Computed values

La2Os4GaCu3C2 in I4mm | DFT-r2SCAN | D_calc: 11.76 g/cm³ | average nearest-neighbor distance: 2.287 Å | lattice parameter a: 5.753 Å | lattice parameter c: 11.29 Å | mean bond length at the Ga site for 5-fold coordination: 2.537 Å | mean bond length at the Cu site for 5-fold coordination: 2.569 Å
HfPdGa2 in Pnma | DFT-r2SCAN | V/N: 16.4 Å^3/atom
Ni3Al2 in Fdd2, (100) surface, 6.3 Å film | SOGGA (remark: doubtful: it includes the strain energy of another functional's geometry) | surface energy: 2.25 J/m^2
V6NiPt3 in Amm2 | PET-OMat-S (machine-learned potential) (remark: doubtful: a label or description may not fit the structure that was computed) | excess enthalpy over a mechanical mixture of I4/mmm V3Ni2 and I4/mmm V3Pt2: -2.123 meV/atom
rock salt ScAs | DFT-PBEsol | computed E_gap: 0.00 eV [expt.: band gap = 0 eV (metallic, no gap)]
Rb3CrO8 (rubidium chromium oxide) in I-42m, No. 121, substitutional manganese impurity at the chromium site (Mn_Cr), site fraction 1/4 | r2SCANh | computed largest energy gap near the Fermi level: 1.821 eV | computed electronic gap between occupied and empty levels: 1.821 eV | total magnetization of the cell: 5 μ_B | largest atomic spin magnetic moment: 2.919 μ_B
Sb3Se4 in R-3m | r2SCAN+D3(BJ) | V/N: 27.0 Å^3/atom
intermetallic Cu12Al3Ag in C2/m, No. 12 | DFT-r2SCAN (remark: doubtful: the k-mesh, or the interpolation on it, may be too coarse) | mean density of states in a window of roughly ±0.4 eV centred on EF: 0.291 states/eV per atom | excess enthalpy over a mechanical mixture of Immm Cu3Al and Immm Cu3Ag: 6.398 meV/atom
ZrGa2 in Cmmm | WC+SOC | mean density of states in a window of roughly ±0.4 eV centred on EF: 0.364 states/eV per atom
ZrTi2Sn2S10 in C2/m, sheet, 1 layer | rVV10 | E_vac − E_VBM: 6.57 eV
YScAl2N4 (yttrium scandium aluminum nitride) in C2/m, No. 12, neutral yttrium-on-scandium antisite (Y_Sc), supercell size: 32 atoms, reference: pure elements | SevenNet-l3i5 (machine-learned potential) | defect formation energy: 1.10 eV
wurtzite CdTe in P63mc, Ir substituting for Cd, 1 in 18 | DFT-PBEsol (remark: doubtful: the moment doesn't fit the electron count, so bands are partly filled on this k-mesh) | total magnetization of the cell: 1.5 μ_B | largest atomic spin magnetic moment: 0.618 μ_B
CaCu2Bi2O4Se2 in I4/mmm, neutral Bi vacancy, 33-atom cell, from the pure elements | SOGGA11 (remark: doubtful: it includes the strain energy of another functional's geometry) | defect formation energy: 5.93 eV
Al4NP3 in R3m, No. 160, (11-20) surface plane, 7.4 Å thick | DFT-PBEsol | surface energy: 0.64 J/m^2
intermetallic Rh8In in I4/mmm, No. 139, (110) surface plane, 11.5 Å thick | DFT-PBEsol | mean density of states in a window of roughly ±0.2 eV centred on EF: 1.631 states/eV per atom
intermetallic Ir2Pt in I4/mmm, No. 139, (100) surface plane, 8.2 Å thick | HSEsol+SOC | work function Φ: 5.25 eV